formula  symmetry  system  functional  remark  result  measured
cubic BP  -  (110) slab, film 9.6 angstroms in thickness  GGA-PBE  -  EA 5.07 eV  -
ordered Si₁.₅Ge₁.₅N₄  Cc  O substitutional on N (O_N) (site 4 of 8), on 1 of 16 sublattice sites  PBEsol+D3  -  cell spin magnetic moment 1 μB; largest atomic spin magnetic moment 0.422 μB  -
FeTeSe  Pmn21  (100) surface, 9.3 Å film  GGA-PBEsol  doubtful  E_vac − EF 4.90 eV  -
La₄Sb₃  I4̄3d  -  GGA-PBEsol  -  unit cell dimension a 9.570 Å  a = 9.63 Å (diffraction)
Cd₃SSe₂  Cm  As substitutional on S (As_S) (site 1 of 2), on 1 of 6 sublattice sites  GGA-PBEsol  doubtful  substitution energy 2.21 eV  -
HfTiSi2  P21/m  (010) surface, 3.7 Å film  PET-OMat-S (machine-learned potential)  -  E_surf 1.87 J/m^2  -
SnPtSe4  Imma  Fe substituting for Pt, 1 in 4  PW91  -  cell spin magnetic moment 1.927 μB; largest atomic spin magnetic moment 1.889 μB  -
Pb₆CdHgSe₂Te₆  Imm2  -  GFN1-xTB (tight binding)  -  K0 79 GPa  -